Within PBEsol+D3(BJ), an ultrathin sheet of Sb2AsClBr2 (Pmn21) (1L nanosheet) (remark: doubtful: the cell's symmetry or starting geometry may have kept it from a lower structure) is found to have a theoretical smallest valence-to-conduction band gap at the same k-point of 0.293 eV.
Within DFT-r2SCAN, an ultrathin sheet of 3R-MoS2 (1L nanosheet) is found to have a theoretical smallest valence-to-conduction band gap at the same k-point of 1.898 eV.
SrCu2S2(100) (I4/mmm) (t_film = 11.2 Å) was studied in r2SCAN+D3(BJ)-ATM, where its theoretical smallest valence-to-conduction band gap at the same k-point equals 0.616 eV.
An ultrathin sheet of GeBi2Te4 (R3m) (1L nanosheet) was studied in r2SCAN+rVV10, where its theoretical smallest valence-to-conduction band gap at the same k-point equals 0.773 eV. As measured, bulk GeBi2Te4 (R-3m) has a band gap of 0.23 eV.
Within DFT-PBEsol, the (11-20) surface of In2GaSb3 (P3m1) (4.5 Å film) is found to have a theoretical smallest valence-to-conduction band gap at the same k-point of 1.300 eV.
Within LAK, a thin (110)-oriented layer of HgSe (thickness ~9 Å, S replacing the outermost Se atoms) is found to have a theoretical smallest valence-to-conduction band gap at the same k-point of 0.889 eV.
CaMgTe2(11-20) (P3m1) (t_film = 7.1 Å) was studied in DFT-HSE06, where its theoretical smallest valence-to-conduction band gap at the same k-point equals 3.261 eV.
A thin (100)-oriented layer of CsNa2BO3 (thickness ~9 Å, Se replacing the outermost O atoms) was studied in PBE0@PBE, where its theoretical smallest valence-to-conduction band gap at the same k-point equals 3.661 eV.
Within DFT-PBEsol, an ultrathin sheet of PtS2 (P-3m1) (3-layer-thick film) is found to have a theoretical smallest valence-to-conduction band gap at the same k-point of 1.027 eV.
Within HSE06@PBE, Ba2PCl(11-20) (R-3m) (t_film = 6.9 Å) is found to have a theoretical smallest valence-to-conduction band gap at the same k-point of 1.268 eV.
Within PBE0@PBE, rock salt KCl (Fm-3m) is found to have a theoretical smallest valence-to-conduction band gap at the same k-point of 7.370 eV. Experimentally, it has a band gap of 8.7 eV.
MgCdSTe(11-20) (R3m) (t_film = 8.6 Å) was studied in RPBE+D3, where its theoretical smallest valence-to-conduction band gap at the same k-point equals 2.012 eV.
Within PW91, AlBAs2 (R3m) is found to have a theoretical smallest valence-to-conduction band gap at the same k-point of 0.842 eV.
Within DFT-HSE06, the (100) surface of LaScAl2O6 (Imm2) (10.6 Å film) (remark: doubtful: the cells may differ in a second way, such as a distortion that only some of them made, so their differences needn't come from the stated change) is found to have a theoretical smallest valence-to-conduction band gap at the same k-point of 4.911 eV.
ordered Ge0.5Si0.5O2(010) (Cmmm) (t_film = 6.1 Å) was studied in PBEsol+D3(BJ), where its theoretical smallest valence-to-conduction band gap at the same k-point equals 2.454 eV.
Within WC, zinc blende Si0.5Ge0.5 is found to have a theoretical smallest valence-to-conduction band gap at the same k-point of 1.528 eV.
Within DFT-r2SCAN, ordered MgS0.5Se0.5 (R-3m) is found to have a theoretical smallest valence-to-conduction band gap at the same k-point of 3.428 eV.
The (110) surface of zinc-blende CdTe (F-43m) (9.1 Å film) was studied in DFT-PBE, where its theoretical smallest valence-to-conduction band gap at the same k-point equals 1.387 eV. When bulk CdTe (F-43m) is measured, the band gap is 1.5 eV (bulk).
Within HSE06@PBE, Tl2SnCl6(111) (Fm-3m) (t_film = 5.9 Å) is found to have a theoretical smallest valence-to-conduction band gap at the same k-point of 4.092 eV.
Within HSE06@PBE, corundum-type In2O3(0001) (t_film = 14.6 Å) is found to have a theoretical smallest valence-to-conduction band gap at the same k-point of 2.626 eV. Experimentally, In2O3 (Ia-3) has an optical gap of 3.75 eV (undoped).
Within DFT-HSE06, a sheet of Si3H (with Br for the outermost H) is found to have a theoretical smallest valence-to-conduction band gap at the same k-point of 2.221 eV.
Within HSE03, a sheet of WSSe (P3m1) (1 layer) is found to have a theoretical smallest valence-to-conduction band gap at the same k-point of 2.032 eV. Experimentally, WSSe (alloy, P63/mmc) has an optical gap of 1.77 eV (1 layer, micro-photoluminescence peak).
Within DFT-HSE06, the (11-20) surface of Al2O3 (R3m) (4.5 Å film) is found to have a theoretical smallest valence-to-conduction band gap at the same k-point of 4.797 eV. As measured, bulk Al2O3 (sapphire, R-3c) has a band gap of 9.25 eV.
Within HSE06@PBE, zinc blende GaAs(110) (F-43m) (t_film = 22.4 Å) is found to have a theoretical smallest valence-to-conduction band gap at the same k-point of 1.119 eV. When bulk GaAs (zincblende, F-43m) is measured, the band gap is 1.43 eV.